Calculated properties

Calculations on Pb at the In position (PbIn) (site 3 of 4) in In4Ga3As7 (Cm, #8) (substitution level 1/12) with r2SCAN+rVV10 (remark: doubtful: it includes the strain energy of another functional's geometry) yield a ΔE_sub of 1.34 eV.
Calculations on the (11-20) surface of SrCaAu2Sn2 (P-3m1) (7.2 Å film) with HSE06 (remark: doubtful: it includes the strain energy of another functional's geometry) yield an E_surf of 0.89 J/m^2.
With r2SCAN+SOC, we obtain for ZrTa2Al4 (I4/mmm, #139) an average DOS within approximately ±0.4 eV of the Fermi level of 0.368 states/eV per atom.
Calculations on the (010) surface of SnZrS3 (Pnma) (7.4 Å film) with SG4 yield an ionization energy of 5.90 eV.
With MACE-MPA-0 (machine-learned potential), we obtain for Sc3Au2Al3Zn (Cm, #8) a VRH shear modulus G of 49.55 GPa, an isotropic Young's modulus in the Voigt–Reuss–Hill (VRH) scheme of 124.5 GPa, a maximum zone-centre vibrational frequency of the computational cell of 325.0 cm^-1, a VRH Poisson's ratio of 0.256, a polycrystalline longitudinal elastic wave velocity vl of 4.721 km s⁻¹ and a polycrystalline transverse sound velocity of 2.704 km s⁻¹.
Calculations on a neutral In vacancy (VIn) (12-fold site) in ScAuIn5 (P4/mmm, #123) (28-atom cell, μi = μi(pure element)) with PBEsol yield a defect formation energy of 0.10 eV.
With r2SCAN+D3(BJ), we obtain for Sb substituting for W (site 1 of 3) in NbW3Se7Te (P3m1) (1 in 9) a lattice constant a of 3.425 Å, a unit cell dimension c of 26.00 Å, an average distance from the dopant site to its 6 nearest neighbors of 2.745 Å and a volume change per atom of 2.856 %.
With WC, we obtain for a (0001)-oriented Ti2Pd2Sn surface (R-3m, #166) (4.7 Å slab) an average DOS within approximately ±0.2 eV of the Fermi level of 1.007 states/eV per atom, a spin polarisation of the electronic states near the Fermi level of 28.34 % and a highest spin magnetic moment among all atomic sites of 0.428 μB.
With PBEsol, we obtain for a neutral Te vacancy (VTe) (site 5 of 5) in Sn2Ge4SeTe5 (P1, #1) (cell size N_atoms = 24) a mean outward relaxation of the nearest neighbours around the defect of -0.469 Å and a largest displacement of a host atom of 2.256 Å.
With optPBE-vdW, we obtain for a (110)-oriented La2BiTe surface (I41/amd, #141) (9.2 Å slab) an E_surf of 0.90 J/m^2.
With r²SCAN, we obtain for a (110)-oriented LaSc2Al3 surface (P4/mmm, #123) (12.2 Å slab) an E_surf of 1.16 J/m^2.
In experiments on BAs (F-43m), the band gap is 1.82 eV (cubic (zinc blende), single crystal, 300 K, UV-visible absorption). Calculations on cubic boron arsenide (F-43m, #216) with HSE06 yield a calculated largest energy gap near the Fermi level of 1.861 eV and a calculated gap between the highest occupied and lowest unoccupied levels of 1.861 eV.